1. iron cobalt silicide (Fe₉Co₄Si₃) (space group No. 166): r2SCAN volume per atom 11 A^3/atom
2. NiFeO(SO4) (space group C2/c): r2SCAN+U volume per atom 11 A^3/atom
3. CaCO3 (space group P41): r2SCAN volume per atom 12 A^3/atom [experimental value: CaCO3 (R-3c): volume = 12.25 Å³/atom (diffraction)]
4. cobalt molybdenum chloride (CoMoCl₆) (space group No. 5): r2SCAN+U volume per atom 26 A^3/atom
5. potassium calcium tin telluride (K₂CaSnTe₄) (space group No. 121): r2SCAN+rVV10 volume per atom 35 A^3/atom
6. strontium yttrium manganese oxide (SrYMn₂O₆) (space group No. 11): r2SCAN volume per atom 11 A^3/atom
7. NaAgAs₂S₄ (space group No. 1): r2SCAN volume per atom 22 A^3/atom
8. SnIBr (space group No. 62): r2SCAN+rVV10 volume per atom 34 A^3/atom